DFT results

1. columbite TiO2: MACE-MPA-0 (machine-learned potential) formation energy from the elements -3.17 eV per atom; vs observed: TiO2 (phase not stated): formation enthalpy = -939.7 kJ/mol (298.15 K)
2. GeSi3C3Sn (space group P3m1): PBEsol formation energy from the elements 0.38 eV per atom
3. TlGaS2 (space group P3m1), ultrathin sheet, 1 layer: PET-MAD-S 1.6+D3(BJ) (machine-learned potential) formation energy from the elements -0.45 eV per atom
4. rock-salt HfC (space group Fm-3m): PBEsol formation energy from the elements -1.03 eV per atom; vs observed: formation enthalpy = -1.13 eV/atom (298 K)
5. ordered Ga0.5In1.5O3 (space group Pm): PBE (remark: doubtful: it includes the strain energy of another functional's geometry) formation energy from the elements -1.54 eV per atom
6. La2Pd2Pt2Ga3Al3 (space group P-3m1): PW91 (remark: doubtful: it includes the strain energy of another functional's geometry) formation energy from the elements -0.86 eV per atom
7. MnP-type PdSi: PBEsol formation energy from the elements -0.63 eV per atom; vs observed: formation enthalpy = -54 kJ/mol
8. MoPt2-type VPt2 (space group Immm): rev-vdW-DF2 formation energy from the elements -0.57 eV per atom; vs observed: formation enthalpy = -111.6 kJ/mol (direct synthesis calorimetry at 1473 K)
9. PtNi4Al5 (space group P4/mmm): PBEsol formation energy from the elements -0.73 eV per atom
10. Co3PdSi4 (space group R3): LDA (remark: doubtful: it includes the strain energy of another functional's geometry) formation energy from the elements -0.63 eV per atom
11. ilmenite-type LiNbO3 (space group R-3): PW91 formation energy from the elements -2.64 eV per atom; vs observed: LiNbO3 (hexagonal, R3c): formation enthalpy = -1365.2 kJ/mol, or -2.8299 eV/atom (298 K)
12. ordered Al0.25In0.75P (space group P-43m): WC (remark: doubtful: it includes the strain energy of another functional's geometry) formation energy from the elements -0.28 eV per atom
13. Pd2AuSn2 (space group P3m1): PBEsol formation energy from the elements -0.42 eV per atom
14. BaMoP2O8 (space group C2/m): PBEsol formation energy from the elements -2.47 eV per atom
15. GeSb2SeTe3 (space group R3m): LDA formation energy from the elements -0.13 eV per atom
16. Cs2SnI3Cl3 (space group Fmm2): PET-OMat-S (machine-learned potential) formation energy from the elements -1.37 eV per atom